Computed values

ordered Hf0.5Ti0.5Si [Pmc21, orthorhombic], biaxially strained by +2% in the (001) plane
functional: DFT (PBE)
volume per atom: 16.5 Å³ per atom

CoNi2GeSi2 [Pm], +3% biaxial strain in the (001) plane
functional: LAK
volume per atom: 12.3 Å³ per atom

SrCdZnAs2 [P3m1, trigonal], biaxially strained by +2% in the (0001) plane
functional: DFT (PBEsol)
volume per atom: 24.1 Å³ per atom

ordered CoGe0.25Si0.75 [Pmc21, orthorhombic]
functional: GFN1-xTB (tight binding)
remark: doubtful: it relaxed to a cell whose proportions differ from the given one's by over 8%
volume per atom: 12.7 Å³ per atom

rock salt lanthanum phosphide [Fm-3m, cubic]
functional: PET-MAD-S 1.6 (machine-learned potential)
volume per atom: 27.4 Å³ per atom
experiment: volume 27.34 Å³/atom (diffraction)

rock salt cesium chloride [Fm-3m, cubic]
functional: PET-MAD-S 1.6+D3(BJ) (machine-learned potential)
volume per atom: 41.7 Å³ per atom
experiment: volume 43.24 Å³/atom (diffraction)

L10 PtPd, biaxially strained by -1.5% in the (001) plane
functional: revTPSS
volume per atom: 14.6 Å³ per atom

Ni3Cu3Al2 [P-4m2, tetragonal], biaxially strained by -0.5% in the (110) plane
functional: DFT (PBEsol)
volume per atom: 11.3 Å³ per atom